| crystal | space group | method | remark | result | lab value |
|---|---|---|---|---|---|
| BaYFe2O5 | Pmma, No. 51 | r2SCAN | - | maximum magnetic moment on an individual atom 3.59 μB; magnetization 0.00 T; energy change from FM to the most stable non-FM ordering -169 meV per magnetic atom | - |
| MgNiFe4O8 | R3m | r²SCAN+U | - | maximum magnetic moment on an individual atom 3.97 μB; magnetization 0.94 T; energy change from FM to the most stable non-FM ordering -121 meV per magnetic atom | MgNiFe4O8 (alloy, Fd-3m): saturation moment per atom 0.2132 μB (nanostructure, 5 K, SQUID saturation magnetization) |
| ZnMnS2 | Pmc21, No. 26 | r2SCAN | - | maximum magnetic moment on an individual atom 4.13 μB; magnetization 0.00 T; energy change from FM to the most stable non-FM ordering -110 meV per magnetic atom | - |
| Ba3VO3(BO3) | P21/c, No. 14 | r²SCAN+U | - | maximum magnetic moment on an individual atom 1.27 μB; magnetization 0.00 T; energy change from FM to the most stable non-FM ordering -189 meV per magnetic atom | - |
| MgV2Te3 | Cmc21, No. 36 | r²SCAN+rVV10 | - | maximum magnetic moment on an individual atom 2.59 μB; magnetization 0.00 T; energy change from FM to the most stable non-FM ordering -66 meV per magnetic atom | - |
| L12 Mn3Rh | Pm-3m | PBE | - | maximum magnetic moment on an individual atom 2.79 μB; magnetization 0.40 T; absolute spin polarisation at the Fermi level 32 %; energy change from FM to the most stable non-FM ordering -225 meV per magnetic atom | ordered moment 3.6 μB (for Mn, 77 K, neutron powder diffraction) |
| Na2EuScO4 | Cm, No. 8 | r2SCAN | - | maximum magnetic moment on an individual atom 5.95 μB; magnetization 0.68 T; energy change from FM to the most stable non-FM ordering 3 meV per magnetic atom | - |
| KNaMn2O4 | P21/m, No. 11 | r²SCAN+rVV10 | - | maximum magnetic moment on an individual atom 3.20 μB; magnetization 0.00 T; energy change from FM to the most stable non-FM ordering -98.7 meV per magnetic atom | - |
| copper(II) molybdate | P42/m, No. 84 | r2SCAN | - | maximum magnetic moment on an individual atom 0.68 μB; magnetization 0.00 T; energy change from FM to the most stable non-FM ordering -7 meV per magnetic atom | - |
| HfVCrAl | F-43m | r²SCAN+rVV10 | - | maximum magnetic moment on an individual atom 3.23 μB; magnetization 0.00 T; energy change from FM to the most stable non-FM ordering -592 meV per magnetic atom | - |
| K3NiO2(O2)2 | P-1, No. 2 | r2SCAN | - | maximum magnetic moment on an individual atom 0.71 μB; magnetization 0.00 T; energy change from FM to the most stable non-FM ordering -7 meV per magnetic atom | - |
| Na3NiO3 | Cmc21, No. 36 | r2SCAN | - | maximum magnetic moment on an individual atom 1.73 μB; magnetization 0.00 T; energy change from FM to the most stable non-FM ordering -99 meV per magnetic atom | - |
| Na4CuO4 | C2/m, No. 12 | r2SCAN | - | maximum magnetic moment on an individual atom 0.23 μB; magnetization 0.10 T; energy change from FM to the most stable non-FM ordering -0.1 meV per magnetic atom | - |
| V2OF5 | Ima2, No. 46 | r²SCAN+U | - | maximum magnetic moment on an individual atom 1.54 μB; magnetization 0.26 T; energy change from FM to the most stable non-FM ordering 1 meV per magnetic atom | - |
| GdNiP | I41md, No. 109 | r2SCAN | - | maximum magnetic moment on an individual atom 7.09 μB; magnetization 1.63 T; absolute spin polarisation at the Fermi level 30 %; energy change from FM to the most stable non-FM ordering 13 meV per magnetic atom | - |
| Cu2ZnO4 | Imma | r2SCAN | - | maximum magnetic moment on an individual atom 0.99 μB; magnetization 0.65 T; absolute spin polarisation at the Fermi level 81 %; energy change from FM to the most stable non-FM ordering 19 meV per magnetic atom | - |
| Tl3MnBr5 | C2/c, No. 15 | r²SCAN+rVV10 | - | maximum magnetic moment on an individual atom 4.50 μB; magnetization 0.00 T; energy change from FM to the most stable non-FM ordering -10 meV per magnetic atom | - |
| KY2MnO5 | Immm, No. 71 | r²SCAN+U | - | maximum magnetic moment on an individual atom 3.19 μB; magnetization 0.00 T; energy change from FM to the most stable non-FM ordering -67 meV per magnetic atom | - |
| Ac2VTcO6 | P21/c, No. 14 | r2SCAN | - | maximum magnetic moment on an individual atom 1.80 μB; magnetization 0.00 T; energy change from FM to the most stable non-FM ordering -267 meV per magnetic atom | - |
| Ra3Fe4MoO12 | C2, No. 5 | r²SCAN+U | - | maximum magnetic moment on an individual atom 3.66 μB; magnetization 0.00 T; energy change from FM to the most stable non-FM ordering -321 meV per magnetic atom | - |
| K3NaFeCl6 | C2/m | r²SCAN+U+rVV10 | - | maximum magnetic moment on an individual atom 3.62 μB; magnetization 0.00 T; energy change from FM to the most stable non-FM ordering -1 meV per magnetic atom | - |
| Pd2MnSn | Fm-3m | r2SCAN | - | maximum magnetic moment on an individual atom 4.21 μB; magnetization 0.78 T; absolute spin polarisation at the Fermi level 10 %; energy change from FM to the most stable non-FM ordering 31 meV per magnetic atom | ordered moment 4.2 μB (for Mn), saturation moment per atom 1.05 μB (ground state) |
| V2Co3NiSi2 | Pn-3m, No. 224 | r2SCAN | - | maximum magnetic moment on an individual atom 1.21 μB; magnetization 0.58 T; absolute spin polarisation at the Fermi level 42 %; energy change from FM to the most stable non-FM ordering 66 meV per magnetic atom | - |
| K2Ba2V3F12 | R-3, No. 148 | r²SCAN+U | the magnetic order is undecided | maximum magnetic moment on an individual atom 2.17 μB; magnetization 0.12 T; energy change from FM to the most stable non-FM ordering -127 meV per magnetic atom | - |
| KAgFeSe2 | I-4m2, No. 119 | r2SCAN | - | maximum magnetic moment on an individual atom 3.35 μB; magnetization 0.00 T; energy change from FM to the most stable non-FM ordering -10 meV per magnetic atom | - |
| FeRh2O4(OH) | Imm2, No. 44 | r²SCAN+rVV10 | - | maximum magnetic moment on an individual atom 3.49 μB; magnetization 0.00 T; energy change from FM to the most stable non-FM ordering -366 meV per magnetic atom | - |
| Cs2TiVF6 | C2/m | r²SCAN+U | the magnetic order is undecided | maximum magnetic moment on an individual atom 2.20 μB; magnetization 0.06 T; energy change from FM to the most stable non-FM ordering -126 meV per magnetic atom | - |
| Cu2MnSe4 | I-42d | r2SCAN | - | maximum magnetic moment on an individual atom 4.25 μB; magnetization 0.00 T; absolute spin polarisation at the Fermi level 0.0 %; energy change from FM to the most stable non-FM ordering -28 meV per magnetic atom | - |
| Bi2Mn2S5 | R-3m, No. 166 | HSE06 | - | maximum magnetic moment on an individual atom 4.23 μB; magnetization 0.00 T | - |
| EuPd2Si2 | I4/mmm, No. 139 | r2SCAN | - | maximum magnetic moment on an individual atom 6.71 μB; magnetization 0.00 T; absolute spin polarisation at the Fermi level 0.0 %; energy change from FM to the most stable non-FM ordering -19 meV per magnetic atom | - |
| CeCo3Ni2 | P6/mmm, No. 191 | r2SCAN | - | maximum magnetic moment on an individual atom 1.75 μB; magnetization 0.60 T; absolute spin polarisation at the Fermi level 66 % | - |
| RuTcCl6 | P-31m, No. 162 | r²SCAN+rVV10 | - | maximum magnetic moment on an individual atom 1.82 μB; magnetization 0.19 T | - |